crystal & symmetry & case & expt. & method & CBM depth below vacuum [eV] \\
\hline
MoSeS & #12 & 2D form, 1-layer slab & - & DFT (LDA) & 3.90 \\
HgZnSeTe(11-20) slab & #160 & 4.2 Å thick film & - & DFT (LDA) & 3.85 \\
In2S3(0001) slab & #167 & 6.0 Å thick film & - & DFT-PBEsol & 4.65 \\
In5GaTe6 & - & 2D form & - & DFT-r2SCAN & 3.84 \\
CuNbO3(11-20) slab & #167 & 7.7 Å thick film & - & DFT-PBEsol & 4.70 \\
Pb2SnSe3(11-20) slab & #164 & 8.6 Å thick film & - & revTPSS & 3.48 \\
LiNbO3 & - & (10-11)-oriented film, t ≈ 9 Å, outermost O atoms replaced with S & - & DFT-r2SCAN & 4.42 \\
GeTiO3 & #148 & 2D form, 2-layer slab & - & DFT-HSE06 & 3.53 \\
Al3Se2S & - & 2D form & - & DFT (LDA) & 4.03 \\
ordered Cd0.4Zn0.6S(11-20) slab & #160 & 6.0 Å thick film & - & DFT-PBE & 3.92 \\
SnGeO4 & - & sheet & - & PW91 & 5.53 \\
Li2PtF6(001) slab & #136 & 18.3 Å thick film & - & HSE06@PBE & 3.93 \\
ordered Hg0.5Zn0.5Te(11-20) slab & #160 & 4.4 Å thick film & - & RPBE & 3.20 \\
Rb3Bi & P63/mmc & (0001) surface, 11.6 Å film & - & WC & 1.15 \\
orthorhombic SnSe & #62 & 2D form, 3-layer slab & SnSe (orthorhombic (GeS-type, Pnma)): electron affinity 4.03 eV ((100) face, photoemission plus optical absorption) & DFT (LDA) & 4.00 \\
ScCdInO4(11-20) slab & #160 & 8.5 Å thick film & - & DFT-r2SCAN & 3.64 \\